Computed values

## B-Ta2O5
r²SCAN results
volume: 12.0 Å³ per atom
lab value: Ta2O5 (Pmmm): volume 12.73 Å³/atom (diffraction)

## ZrCo6Si6 (P6/mmm, no. 191)
r²SCAN results
lattice constant a: 4.866 Å
lattice constant c: 7.469 Å
density: 6.651 g/cm³
mean distance to the nearest neighbour: 2.350 Å